Crystal, Symmetry, System, experiment, Method, Remark, Result
MgCdSSe, #160, -, -, rSCAN, -, calculated smallest direct gap 1.639 eV
MnFeAs2O6, Cm, +1% biaxial strain in the (001) plane, -, DFT-PBE, -, volume 13.4 Å³/atom
In2GaAlS6, #8, +2% biaxial strain parallel to (010), -, HSE06@PBE, -, calculated smallest direct gap 2.469 eV
CdHgSe2, #160, -, -, PET-OMat-S (machine-learned potential), without LO-TO splitting, highest zone-center phonon 168 cm-1
InGaN2, P-4m2, -1% biaxial strain in the (001) plane, -, GFN1-xTB (tight binding), -, lowest optical phonon at the zone centre (negative if imaginary) 102.8 cm⁻¹
TaCr4C5, R-3m, spins ferromagnetic, -, DFT-PBE, -, density of states within about 0.2 eV of the Fermi level 0.636 states/eV per atom; spin polarisation near the Fermi level 37.81 %; largest spin moment on one atom 1.420 μB
L12 Ni3Ga, -, -, -, MACE-MPA-0 (machine-learned potential), -, volume 11.5 Å³/atom
Nb5Ti3N8, P2/m, -, -, DFT-PBEsol, -, shortest distance from Nb to its first shell of neighbours 2.164 Å; longest distance from Nb to its first shell of neighbours 2.215 Å
Ga4Al2P3Sb3, #6, -, -, PET-OMat-S (machine-learned potential), -, lowest optical phonon at the zone centre (negative if imaginary) 40.39 cm⁻¹
high tridymite (SiO2), -, under uniaxial strain of -0.8% in the [0001] direction, "unstrained SiO2 (rutile (stishovite), P42/mnm): highest zone-centre phonon 967 cm⁻¹ (Raman scattering)", DFT-PBEsol, without LO-TO splitting, highest zone-center phonon 1263 cm-1
ZrO2, #137, +1% biaxial strain parallel to (110), "unstrained ZrO2 (tetragonal, P42/nmc): highest zone-centre phonon 648 cm⁻¹ (powder, Raman spectroscopy)", DFT-PBEsol, without LO-TO splitting, highest zone-center phonon 631 cm-1
Al2PSb, #160, -, -, PET-MAD-S 1.6+D3(BJ) (machine-learned potential), -, volume 24.4 Å³/atom